Computed values

We ran PET-OMat-S (machine-learned potential) on monoclinic Al1 As4 Ga2 In1 [Cm, monoclinic] and found that its volume per atom is 25.1 A^3/atom.

We ran optB88-vdW on monoclinic Hf1 N1 Zr1 [Pm, monoclinic] (+1.5% biaxial (001) strain at constant perpendicular cell length) and found that its electronic density of states near the Fermi level (within about 0.4 eV) is 0.516 states/eV per atom.

We ran r²SCAN on monoclinic C2 Si1 W1 [Cm, monoclinic] ([100] axis strained by +1%, remaining dimensions unchanged) (remark: doubtful: the average over energy may be far from the value at the Fermi level itself, and can even change the other way) and found that its electronic density of states near the Fermi level (within about 0.4 eV) is 0.320 states/eV per atom.

When hexagonal Ag1 Co1 [P6_3/mmc, hexagonal] (ferromagnetic) is calculated with GGA-PBEsol, the magnetic moment is 0.86 μB/atom.

When cubic La3 Pb1 [Pm-3m, cubic] is calculated with r²SCAN+SOC (remark: without LO-TO splitting), the ω_max(Γ) is 99 cm⁻¹.

When cubic Sr1 Zn13 [Fm-3c, cubic] is calculated with GGA-PBEsol, the volume per atom is 15.5 A^3/atom. In the lab, it shows a volume of 16.37 Å³/atom (diffraction).

We ran WC on a free-standing 2D crystal of Br1 Mg2 P1 and found that its lowest optical-branch frequency at the BZ center (negative for an imaginary mode) is 55.70 cm⁻¹.

We ran GGA-PBEsol on rhombohedral B1 In1 P2 [R3m, rhombohedral] (external pressure of 4.5 GPa) and found that its volumetric strain is -5.148 %.

When rhombohedral O3 Sn1 Sr1 [R-3, rhombohedral] ([0001] axis strained uniaxially by -2%) is calculated with PBE+D3, the volume per atom is 15.1 A^3/atom. As measured, unstrained O3 Sn1 Sr1 (Pnma) has a volume of 13.13 Å³/atom (diffraction).

We ran LDA on orthorhombic Mn1 Pd2 [Pnma, orthorhombic] ([001] axis strained uniaxially by +1.5%) and found that its electronic density of states near the Fermi level (within about 0.4 eV) is 0.629 states/eV per atom and its largest local magnetic moment (spin contribution) is 3.628 μB. In experiments on unstrained Mn1 Pd2 (orthorhombic, Pnma), the ordered moment is 4 μB (powder, for Mn, sample with 32 at% Mn, neutron diffraction).

We ran GGA-PBEsol on tetragonal La1 Lu1 O6 Ti2 [I-42m, tetragonal] and found that its electronic density of states near the Fermi level (within about 0.2 eV) is 0.567 states/eV per atom.

We ran GGA-PBE on monoclinic Cd1 Co2 O3 [C2/m, monoclinic] and found that its calculated bandgap energy is 0.00 eV.

We ran GGA-PBEsol on cubic Cd3 Sn1 Te4 [Pm-3m, cubic] and found that its mass per unit volume is 7.195 g cm⁻³, its nearest-neighbor distance averaged over all atoms is 3.032 angstrom, its cell length a is 6.064 angstrom and its ⟨d⟩ from the Cd site to its 6 NNs is 3.032 angstrom.

We ran PBE+D3(BJ) on trigonal B5 N8 Sc3 [P3m1, trigonal] and found that its mass per unit volume is 2.996 g cm⁻³, its nearest-neighbor distance averaged over all atoms is 1.718 angstrom, its cell length a is 2.666 angstrom, its length of lattice vector c is 27.11 angstrom and its mean radius of the first coordination shell around the scandium site is 2.056 angstrom.

We ran GGA-PBE on Li4MoFe3P4 [Amm2] (-1% biaxial strain in the (100) plane) and found that its volume per atom is 13.9 A^3/atom.

We ran GGA-PBE on Li2InAlS4 [I-4] (on the lattice of Li2InAlSe4) and found that its calculated bandgap energy is 2.62 eV.

We ran MACE-MPA-0+D3(BJ) (machine-learned potential) on trigonal Cd1 Mg2 O4 Zn1 [P3m1, trigonal] (P3m1 ordered phase, 10% dissimilar pairs) and found that its ΔEf is -2.07 eV atom⁻¹.

When Ge3Si [P-6m2] is calculated with GGA-PBEsol, the volume per atom is 22.2 A^3/atom.

When trigonal Mo2 S1 Se3 [P3m1, trigonal] (+1.5% biaxial (0001) strain at constant perpendicular cell length) is calculated with GFN1-xTB (tight binding) (remark: doubtful: it relaxed to a cell whose proportions differ from the given one's by over 8%), the calculated smallest valence-to-conduction band gap at the same k-point is 0.786 eV.

When cubic Mg1 O4 Zn3 [P-43m, cubic] is calculated with GGA-PBE, the cell length a is 4.616 angstrom, the mass per unit volume is 4.803 g cm⁻³ and the nearest-neighbor distance averaged over all atoms is 1.991 angstrom.

We ran PBE+D3(BJ) on trigonal As1 Bi1 Ga1 P1 [P3m1, trigonal] (at the lattice parameters of InGaPAs) (remark: doubtful) and found that its electronic density of states near the Fermi level (within about 0.2 eV) is 0.284 states/eV per atom and its average Fermi velocity is 5.539 10⁵ m/s.

We ran AM05 on Co3Pt2Cu3 [P4mm] and found that its calculated bandgap energy is 0.00 eV.

When hexagonal Ag1 La1 Ni1 [P-62m, hexagonal] is calculated with GGA-PBE, the mass per unit volume is 7.961 g cm⁻³, the nearest-neighbor distance averaged over all atoms is 2.836 angstrom, the cell length a is 7.394 angstrom, the length of lattice vector c is 4.037 angstrom and the ⟨d⟩ from the Ag site to its 12 NNs is 3.091 angstrom.

When orthorhombic S5 Te1 Zr1 [Amm2, orthorhombic] is calculated with MACE-MPA-0 (machine-learned potential), the lowest optical-branch frequency at the BZ center (negative for an imaginary mode) is -248.8 cm⁻¹.